Calculated properties

Zr6ScGa2P3 in C2/m
functional: MACE-MPA-0 (machine-learned potential)
energy of formation: -0.8 eV per atom

Ge7C3 in Imm2
functional: DFT (PBEsol)
density of states within about 0.2 eV of the Fermi level: 0.145 states/eV per atom

scandium phosphate (ScPO4) in P2_1/c, on the lattice of ScSbO4
functional: HSE12
calculated smallest direct gap: 4.553 eV

Pb2SnSe2Te in P-3m1, +4.5% biaxial strain in the (10-10) plane
functional: HISS
calculated smallest direct gap: 0.700 eV
energy relative to the unstrained cell: 30.67 meV/atom
mean in-plane stress, positive in tension: 3.509 GPa

InGa3Al2N6 in Cm
functional: PET-OMAD-S (machine-learned potential)
elastic Debye temperature: 588.4 K

Ba6MgZnSe8 in R32
functional: r2SCAN+rVV10
volume: 33 Å³ per atom

Co5Al4Ge in P4/mmm, +1% uniaxial strain along [001]
functional: PBEsol+DMFT
largest lasting moment of a d shell in the paramagnet: 0.308 μB
largest instantaneous moment of a d shell: 1.347 μB
mass enhancement of the quasiparticles: 1.514

NbWAl in Imma
functional: r2SCAN+rVV10
remark: doubtful: it includes the strain energy of another functional's geometry
energy of formation: -0.1 eV per atom

Al4PBiSb2 in P-4m2
functional: PET-OMat-S (machine-learned potential)
elastic constant C44: 37.21 GPa
Poisson's ratio (Hill average): 0.268
longitudinal speed of sound in a polycrystal: 4.535 km/s
transverse speed of sound in a polycrystal: 2.554 km/s
elastic Debye temperature: 277.6 K

L10 NiFe, +0.5% biaxial strain in the (110) plane
functional: LAK
remark: doubtful
mean Fermi velocity: 4.471 10⁵ m/s

ω-titanium
functional: DFT (LDA)
density of states within about 0.2 eV of the Fermi level: 1.044 states/eV per atom
mean Fermi velocity: 2.241 10⁵ m/s

InGa5AlAs7 in R3m
functional: DFT (PBEsol)
shear modulus (Hill average): 39.20 GPa
Young's modulus (Hill average): 98.37 GPa
elastic constant C11: 125.1 GPa
elastic constant C12: 39.93 GPa
elastic constant C13: 33.56 GPa

La2AlSi2 in Immm
functional: DFT (r2SCAN)
volume: 24 Å³ per atom

AlTaO4 in I41/a
functional: DFT (r2SCAN)
lowest optical phonon at the zone centre (negative if imaginary): 168.0 cm⁻¹
mean electronic relative permittivity: 4.657
long-wavelength refractive index (mean over directions): 2.158
birefringence (extraordinary less ordinary index): 0.015

Sc6Tl2InS3 in C2/m
functional: hybrid DFT (HSE06)
density of states within about 0.4 eV of the Fermi level: 0.378 states/eV per atom

LiSc2NbO6 in R3
functional: DFT (PBEsol)
elastic constant C33: 159.2 GPa
elastic constant C44: 55.60 GPa
Poisson's ratio (Hill average): 0.264
longitudinal speed of sound in a polycrystal: 6.830 km/s
transverse speed of sound in a polycrystal: 3.866 km/s
elastic Debye temperature: 569.0 K

AgAlGeS4 in I-4
functional: hybrid DFT (HSE06)
calculated smallest direct gap: 3.627 eV

Ta6Mn4CoPd in I4/mmm
functional: PBEsol+DMFT
largest lasting moment of a d shell in the paramagnet: 0.900 μB
largest instantaneous moment of a d shell: 1.777 μB
mass enhancement of the quasiparticles: 1.735

ruthenium disulfide (RuS2) in Pnnm
functional: hybrid DFT (HSE06)
volume: 15 Å³ per atom
measured: RuS2 (Pa-3): volume = 14.72 Å³/atom (diffraction)

Rb2CdZrO4 in I-4
functional: DFT (PBEsol)
elastic constant C13: 38.71 GPa
elastic constant C33: 32.93 GPa
elastic constant C44: 17.27 GPa
Poisson's ratio (Hill average): 0.366
longitudinal speed of sound in a polycrystal: 3.454 km/s
transverse speed of sound in a polycrystal: 1.586 km/s

half-Heusler ScPtSb in F-43m, -3% biaxial strain in the (110) plane
functional: SCAN+rVV10
energy relative to the unstrained cell: 32.70 meV/atom
mean in-plane stress, positive in tension: -8.676 GPa

CoPt3Al4 in R3, at 6 GPa
functional: hybrid DFT (HSE06)
volume: 13 Å³ per atom

Ti3InN in Pm-3m
functional: DFT (PBEsol)
bulk modulus: 167 GPa

Zr2TaC2 in C2/c
functional: OFR2
volume: 15 Å³ per atom

titanium trisulfide (TiS3) in Cmcm, -1.5% biaxial strain in the (010) plane
functional: r2SCAN+rVV10
volume: 18 Å³ per atom
measured: unstrained TiS3 (P21/m): volume = 18.12 Å³/atom (293 K, diffraction)

Ni3InSn2 in P6/mmm, +3% biaxial strain in the (0001) plane
functional: PET-OMat-S (machine-learned potential)
remark: without LO-TO splitting
top optical phonon: 243 cm⁻¹

BaMgAg2V2O8 in P-3, +2.25% uniaxial strain along [1-100]
functional: hybrid DFT (HSE06)
calculated band gap: 4.3 eV

K2NaNbO4 in I-4
functional: MGGAC
mean electron mass: 0.65 electron masses

Zn5NiO6 in C2/m
functional: AK13
calculated band gap: 1.6 eV

NiPdZn2As2 in P-4m2, -1.5% uniaxial strain along [100]
functional: hybrid DFT (HSE06)
density of states within about 0.2 eV of the Fermi level: 0.224 states/eV per atom
energy relative to the unstrained cell: 0.759 meV/atom
uniaxial stress, positive in tension: -0.938 GPa

calcium tellurate (CaTeO4) in P2/c, on the lattice of CaWO4
functional: DD-PBE0+SOC
calculated smallest direct gap: 5.048 eV

Hf2SnPtSe8 in P3m1
functional: MS1
remark: doubtful: it includes the strain energy of another functional's geometry
energy of formation: -0.9 eV per atom